Computed values

## Rh (elemental rhodium)
r²SCAN results
average volume per atom: 13.7 Å^3/atom
measured: volume 13.75 Å³/atom (diffraction)

## ordered Mg₀.₅Zn₀.₅O (space group R3m, No. 160), at 0.5 GPa
GGA-PBEsol results
average volume per atom: 11.8 Å^3/atom

## PtSn₄ (space group Ccce, No. 68)
PET-MAD-S 1.6 (machine-learned potential) results
average volume per atom: 24.0 Å^3/atom
measured: volume 23.39 Å³/atom (diffraction)

## R8 elemental silicon
SCC-DFTB (tight binding) results
average volume per atom: 18.2 Å^3/atom
measured: Si (Fd-3m): volume 20.02 Å³/atom (diffraction)

## AuCu3-type YSn₃
SevenNet-l3i5 (machine-learned potential) results
average volume per atom: 26.4 Å^3/atom

## MnFeNi₂ (space group P4/mmm, No. 123)
PET-OMat-S (machine-learned potential) results
average volume per atom: 11.2 Å^3/atom

## Heusler VMn2Al (space group Fm-3m)
GGA-PBEsol results
remark: doubtful
average volume per atom: 11.8 Å^3/atom

## HfAgGa₂ (space group P4/mmm, No. 123), +3% biaxial strain in the (001) plane
GGA-PBE results
average volume per atom: 18.1 Å^3/atom

## tetragonal perovskite monostrontium ruthenate (space group I4/mcm, No. 140), -0.75% uniaxial strain along [100]
GGA-PBEsol results
average volume per atom: 11.9 Å^3/atom
measured: unstrained SrRuO3 (Pnma): volume 12.08 Å³/atom (diffraction)

## Zr₃Ti₃In₂C₂ (space group P4mm, No. 99)
SevenNet-l3i5 (machine-learned potential) results
average volume per atom: 17.3 Å^3/atom

## PbGeSi₄ (space group Imm2, No. 44)
PET-MAD-S 1.6 (machine-learned potential) results
average volume per atom: 23.7 Å^3/atom

## MnFeNi₆ (space group P4/mmm, No. 123)
MEAM (force field) results
average volume per atom: 11.3 Å^3/atom

## ZrSi₃C₄ (space group P3m1, No. 156)
GGA-PBEsol results
average volume per atom: 11.8 Å^3/atom

## Y2Zr3Al3 (space group Amm2)
MACE-MPA-0 (machine-learned potential) results
remark: doubtful: it relaxed to a cell whose proportions differ from the given one's by over 8%
average volume per atom: 22.2 Å^3/atom

## Zr₄CAs₄ (space group I4/mmm, No. 139), at 2 GPa
GGA-PBEsol results
average volume per atom: 25.2 Å^3/atom

## TiRuO₄ (space group P4̄2₁m, No. 113), -0.5% uniaxial strain along [001]
SevenNet-0 (machine-learned potential) results
average volume per atom: 10.9 Å^3/atom

## ScIn3N4 (space group P3m1)
GGA-PBE results
average volume per atom: 16.0 Å^3/atom

## ordered NbAs₀.₂₅P₀.₇₅ (space group C2, No. 5), +1.5% biaxial strain in the (001) plane
GGA-PBE results
average volume per atom: 16.8 Å^3/atom

## HfPtS4 (space group P2/m)
vdW-DF-C09 results
average volume per atom: 19.6 Å^3/atom

## Ga4Se3S (space group P3m1), -3.6% biaxial strain in the (0001) plane
SevenNet-l3i5+D3(BJ) (machine-learned potential) results
average volume per atom: 22.6 Å^3/atom

## Nb2CN (space group Pm)
CHGNet 0.3.0 (machine-learned potential) results
average volume per atom: 11.3 Å^3/atom

## Ag6Cu6Sn3Sb (space group Pmm2), -3% biaxial strain in the (001) plane
GGA-PBEsol results
average volume per atom: 16.0 Å^3/atom

## MnCoS (space group P4/nmm, No. 129)
SevenNet-l3i5 (machine-learned potential) results
average volume per atom: 13.6 Å^3/atom

## NaCl (common salt)
DFT-LDA results
average volume per atom: 20.7 Å^3/atom
measured: volume 22.43 Å³/atom (diffraction)